Computed values

crystal & symmetry & case & functional & remark & result & experiment \\
\hline
F3OV & P21/c & - & r²SCAN+rVV10 & - & cell volume per atom 11.8 Å3/atom & volume 13.02 Å³/atom (183 K, diffraction) \\
Ag2BaMgO8V2 & P-3 & missing O atom, Wyckoff position 6g (0.09, 0.33, 0.68) & DD-RSH-CAM & - & (+2/+1) thermodynamic transition level above the valence band edge 2.58 eV; (+2/+1) thermodynamic transition level below the conduction band edge 3.21 eV & - \\
P2Sr2Zn & Ibam & Er-on-Sr substitution, in the growth limit that most favours this defect & r²SCAN+rVV10 with HSE06 band edges & - & ΔEf(q = +1) with the Fermi energy at the VBM 0.31 eV; ΔEf(q = 0) with the Fermi energy at the VBM 1.68 eV & - \\
Ba3SrO4 & Cmmm & V on Sr's site & HSE06 hybrid DFT & further charges may be stable & (+3/+2) thermodynamic transition level above the valence band edge 1.76 eV; (+3/+2) thermodynamic transition level below the conduction band edge 1.64 eV; (+2/0) thermodynamic transition level above the valence band edge 2.78 eV; (+2/0) thermodynamic transition level below the conduction band edge 0.62 eV & - \\